At the r²SCAN level, ScSnN2 (P4/mmm) shows a volume per atom of 13 Å^3/atom.
At the LDA level, triclinic InLi₇ (No. 2) shows a volume per atom of 18 Å^3/atom.
According to BEEF-vdW, BaSr4La (Amm2) has a density of electronic states g(E) within roughly 0.2 eV on either side of the Fermi level of 1.847 states/eV per atom.
Experimentally, unstrained Ga3Lu (Pm-3m) has a band gap of 0 eV (a metal, no gap). At the HSE06 level, AuCu3-type Ga₃Lu (on the lattice of UGa3) shows a calculated energy gap of 0.0 eV.
According to PET-OMat-S (machine-learned potential), tetragonal Al₂FeNi₅ (No. 139) has a volume per atom of 11 Å^3/atom.
According to GGA-PBEsol, cubic FeSi₂Ti (No. 225) (on the lattice of MnFeSi2) has an elastic stiffness coefficient c44 of 39.80 GPa, a highest spin magnetic moment among all atomic sites of 1.003 Bohr magnetons, a Poisson's ratio (Hill) of 0.464 and a speed of sound (longitudinal, polycrystalline) of 7.629 km/s.
At the HISS level, alpha-oxygen (O) (+2% uniaxial strain along [010], other dimensions held) shows a highest spin magnetic moment among all atomic sites of 0.661 Bohr magnetons.
According to GGA-PBEsol, tetragonal BiLi₃Te₄ (No. 139) has a formation enthalpy of -0.5 eV/atom.
According to PET-OMat-S (machine-learned potential), rhombohedral C₂N₃SiTi₄ (No. 160) has an elastic stiffness coefficient c44 of 145.5 GPa, a Poisson's ratio (Hill) of 0.247, a speed of sound (longitudinal, polycrystalline) of 9.415 km/s, an aggregate shear-wave velocity V_S of 5.456 km/s and a θ_D from the mean sound velocity of 849.1 K.
According to r²SCAN, SiNbO4 (I-4m2) has a calculated energy gap of 0.0 eV.
According to EAM (force field), orthorhombic Co₂Fe₆NiPt₃ (No. 38) has a Hill shear modulus of 42.28 GPa, a VRH Young's modulus of 117.0 GPa, a Poisson's ratio (Hill) of 0.384, a speed of sound (longitudinal, polycrystalline) of 4.203 km/s, an aggregate shear-wave velocity V_S of 1.824 km/s and a θ_D from the mean sound velocity of 268.4 K.
According to SCAN+rVV10, monoclinic PtS₈Sn₂Ta (No. 10) (+1% biaxial strain in the (001) plane) (remark: doubtful: the average over energy may be far from the value at the Fermi level itself, and can even change the other way) has a density of electronic states g(E) within roughly 0.4 eV on either side of the Fermi level of 0.233 states/eV per atom.